Computed values

DFT (PBE) run on hexagonal FeGe [P6/mmm], +1.2% shear strain between [0001] and [1-100] finished: net spin moment = 0.7 μ_B/atom; vs measured: unstrained FeGe (cubic B20, P213): saturation moment per atom = 0.5 μB